When ordered CdTe₀.₈S₀.₂ (R3m) is calculated with r²SCAN+rVV10, the κph,a (300 K, r2SCAN BTE) is 3.23 W m-1 K-1, the lattice thermal conductivity along the b axis at 300 K (BTE, r2SCAN) is 3.23 W m-1 K-1, the c-axis lattice thermal conductivity at 300 K from the Boltzmann transport equation with r2SCAN is 2.91 W m-1 K-1, the cutoff MFP giving half of the total lattice thermal conductivity at 300 K by the BTE with the r2SCAN meta-GGA is 109.4 nm, the direction-averaged phonon thermal conductivity of the isotopically pure crystal at 300 K from the Boltzmann transport equation with r2SCAN is 3.16 W m-1 K-1 and the fractional four-phonon contribution to the inverse lifetime of heat-carrying phonons at 300 K from Boltzmann transport theory at the r2SCAN level is 33.6 %.
We ran r2SCAN on Mn₅B₆ (Cmmm) and found that its mean atomic volume is 8 Å³ per atom.
We ran r2SCAN on the (100) surface of LaAuO3 (Pbcm) and found that its surface energy σ is 0.8 J/m^2.
When BaTl₂Pb₄ (C2/m) is calculated with r2SCAN, the calculated bandgap energy is 0.0 eV.
In experiments on Ca3Sc2Ge3O12 (Ia-3d), the volume is 12.24 Å³/atom (diffraction). When garnet-type Ca₃Sc₂Ge₃O₁₂ is calculated with r2SCAN, the mean atomic volume is 12 Å³ per atom.
When Ba₂HgS₃ (Pnma) is calculated with MPB, on r²SCAN+rVV10 with the gap of HSE06, the shortest anomalous-dispersion wavelength λ_min of a waveguide is 868 nm.
We ran HSE06 on Zn₂TaN₃ (Cmc2₁) and found that its largest eigenvalue of the κl tensor at 300 K (HSE06 + BTE) is 24.01 W m-1 K-1.
We ran r2SCAN on Mo₅Ge₃ (I4/mcm) and found that its principal plasma energy ratio ħω_p,mid/ħω_p,max is 0.88, its solar absorptance of a flat surface is 38 %, its daylight transmittance at a film thickness of 10 nm is 16 %, its negative of the ratio of the real to the imaginary part of the permittivity at 250 nm is 0.0329, its R(250 nm) is 47 % and its reflectivity difference ΔR between polarisations at λ = 250 nm is 4 points.
We ran r²SCAN+rVV10 on PrNi₂Sn₂ (I4/mmm) (remark: 4f moments left out) and found that its net spin moment is 0.0 μ_B/atom.
We ran r2SCAN on a (100) slab of Ag₂SiO₃ (Cmc2₁) and found that its surface energy σ is 0.5 J/m^2.
We ran PBEsol on Nb₅Ir (Cmmm) and found that its electrical resistivity of a square nanowire 8 nm wide at 300 K (with SOC) is 15.9 μΩ-cm.
When ordered InAs₀.₂₅P₀.₇₅ (P4̄3m) is calculated with r²SCAN+rVV10, the maximum acousto-optic figure of merit M2 for longitudinal waves is 64.62 10⁻¹⁵ s³/kg, the max. Brillouin FOM (n⁷p²/ρv) is 1647 10⁻⁹ m² s/kg, the pressure derivative of the average refractive index (dn/dP) is -27.93 10⁻³ per GPa and the maximum stress-optic constant C is 22.68 per TPa.